Computed values

GGA-PBEsol run on TlYSe2 in I4/mcm finished: volume = 27.6 Å^3/atom
GGA-PBE run on body-centered cubic niobium finished: volume = 18.4 Å^3/atom; vs measured: volume 18.07 Å³/atom (diffraction)
GGA-PBEsol run on B2 HfRu in Pm-3m finished: volume = 16.5 Å^3/atom; vs measured: volume 16.77 Å³/atom (diffraction)
r2SCAN+rVV10 run on Sc2AlC2 in I4/mmm finished: volume = 13.7 Å^3/atom